[MS0] open-framework Si (Si24) (space group Cmcm, no. 63), -0.8% uniaxial deformation along [001]: conduction-band effective mass = 0.32 m₀; vs experiment: unstrained Si (Fd-3m): electron mass = 0.26 mₑ (a conductivity mass)
[WC] SnBa2OS3 (space group Immm, no. 71): conduction-band effective mass = 0.29 m₀
[HSE06+D3] COSe (space group R3m, no. 160), under 2 GPa (remark: doubtful): conduction-band effective mass = 1.18 m₀
[DFT-r2SCAN] TiScNO2 (space group Imma, no. 74) (remark: doubtful: the gap is so narrow that the bands may be inverted): conduction-band effective mass = 0.36 m₀
[HSE12] Hg3SbI3 (space group Pm, no. 6): conduction-band effective mass = 0.12 m₀
[DFT-HSE06] BeTe (space group F-43m, no. 216): conduction-band effective mass = 0.34 m₀
[M06-SX] SnSe (space group P21/m, no. 11) (remark: doubtful): conduction-band effective mass = 0.16 m₀
[DFT (LDA)] C6H6BrN (space group P21/m, no. 11), under 6 GPa: conduction-band effective mass = 2.48 m₀
[rSCAN] AlGaSTeSe (space group P1, no. 1), ε_biax = -1.5% in the (100) plane, all other strains zero: conduction-band effective mass = 0.33 m₀
[MN15-L] Ta2O5 (space group C2/m, no. 12), ε_biax = -2.25% in the (010) plane: conduction-band effective mass = 0.67 m₀
[DFT-r2SCAN] AgHg2GaTe4 (space group I-42m) (remark: doubtful: the gap is so narrow that the bands may be inverted): conduction-band effective mass = 0.02 m₀
[DFT-PBEsol] WTiRb2N4 (space group I-4, no. 82), ε_biax = +2% in the (001) plane: conduction-band effective mass = 0.56 m₀